r²SCAN run on tetragonal SrMnCoP2 (space group I-4m2, tetragonal), keeping the SrMnIrP2 lattice (remark: without LO-TO splitting) finished: highest optical phonon frequency at Γ = 377 cm⁻¹
HSE06 run on cubic HfPtCuIn (space group F-43m, cubic) finished: density of states within about 0.2 eV of the Fermi energy = 0.222 states/eV per atom, average Fermi velocity = 5.723 10⁵ m/s
HISS+SOC run on cubic MgGa3 (space group Pm-3m, cubic) (remark: doubtful) finished: average Fermi velocity = 13.77 10⁵ m/s
LC-ωPBE run on chalcopyrite CuAlSe2 (space group I-42d, tetragonal) finished: average volume per atom = 21.1 Å^3/atom; vs experiment: volume 21.54 Å³/atom (diffraction)
PET-OMAD-S (machine-learned potential) run on TiCoBi (space group F-43m) finished: average volume per atom = 17.5 Å^3/atom
WC run on ScPd2Cu (space group P4/mmm) finished: density of states within about 0.2 eV of the Fermi energy = 0.378 states/eV per atom, average Fermi velocity = 2.566 10⁵ m/s
LDA run on tetragonal FeNi4 (space group I4/m, tetragonal) finished: formation enthalpy = -0.04 eV per atom
rVV10 run on YHBrI (space group R3m) finished: K0 = 30 GPa
LDA run on Sc4InN2S (space group P-6m2) finished: average volume per atom = 15.0 Å^3/atom
r²SCAN run on rhombohedral ScYO3 (space group R-3, rhombohedral) finished: average volume per atom = 13.1 Å^3/atom
rVV10 run on rhombohedral TiTeHI (space group R3m, rhombohedral) finished: average volume per atom = 21.5 Å^3/atom
SevenNet-0 (machine-learned potential) run on rhombohedral ZnMn3Te4 (space group R3m, rhombohedral) (remark: not the ground state) finished: lowest zone-center optical phonon frequency (negative if imaginary) = 21.74 cm⁻¹